Computed values

tetragonal ordered NaCl$_{0.8}$Br$_{0.2}$ in I4/mmm by PET-OMat-S (machine-learned potential) → incompressibility 22 GPa
tetragonal NbHfC$_{2}$ in P4/mmm by AM05 → incompressibility 290 GPa
face-centered cubic platinum by r2SCAN → incompressibility 275 GPa [experiment: bulk modulus 277 GPa (isothermal)]
NbV3O8 in Cmmm by SevenNet-l3i5 (machine-learned potential) → incompressibility 206 GPa
tetragonal CuZnO$_{2}$ in P4/mmm by MACE-MPA-0 (machine-learned potential) → incompressibility 181 GPa
orthorhombic Al$_{8}$CuRh$_{2}$Co in Cmmm by MACE-MPA-0 (machine-learned potential) → incompressibility 125 GPa
tetragonal ordered Hg$_{0.75}$Zn$_{0.25}$Te in P-4m2 by PET-OMAD-S (machine-learned potential) → incompressibility 42 GPa
tetragonal Al$_{2}$Co$_{4}$NbTi in P4/mmm by PET-OMat-S (machine-learned potential) → incompressibility 179 GPa
trigonal SnSi$_{2}$ in P3m1 by PET-OMat-S (machine-learned potential) → incompressibility 61 GPa
tetragonal CdLi$_{2}$SiTe$_{4}$ in I-4 by MACE-MPA-0 (machine-learned potential) → incompressibility 24 GPa
Ta in Im-3m by PBE → incompressibility 197 GPa [experiment: bulk modulus 193 GPa]
tetragonal Nb$_{3}$TaIn$_{2}$Ge$_{4}$Sb$_{2}$ in I4mm by SevenNet-l3i5 (machine-learned potential) → incompressibility 125 GPa
elpasolite BiNaCs$_{2}$F$_{6}$ in Fm-3m by PET-OMat-S (machine-learned potential) → incompressibility 30 GPa
tetragonal Ti$_{2}$ZrSr$_{3}$O$_{9}$ in P4/mmm by rigid-ion Morse (force field) → incompressibility 173 GPa
trigonal ZnHgCdTe$_{3}$ in P3m1 by PBEsol → incompressibility 43 GPa
cubic Au$_{3}$As in Pm-3m by PBE+D3 → incompressibility 133 GPa
GaAlAsSb in R3m by PET-OMat-S (machine-learned potential) → incompressibility 55 GPa
rocksalt germanium monotelluride by PBE → incompressibility 50 GPa [experiment: GeTe (R3m): bulk modulus 36.7 GPa (resonant ultrasound spectroscopy at room temperature)]
orthorhombic RhCo in Cmcm by PET-OMat-S (machine-learned potential) (remark: not the ground state) → incompressibility 167 GPa
cubic Ti$_{2}$LaKO$_{6}$ in Fm-3m by LDA+U → incompressibility 208 GPa
orthorhombic AlGaInP$_{3}$ in C222 by MACE-MPA-0+D3(BJ) (machine-learned potential) → incompressibility 87 GPa
PbSnSTe in C2/m by PET-MAD-S 1.6 (machine-learned potential) → incompressibility 45 GPa
In3GaAs3Bi in Amm2 by MACE-MPA-0 (machine-learned potential) → incompressibility 42 GPa
orthorhombic PdFeB$_{2}$ in Amm2 by SevenNet-0 (machine-learned potential) (remark: doubtful: it relaxed to a cell whose proportions differ from the given one's by over 8%) → incompressibility 206 GPa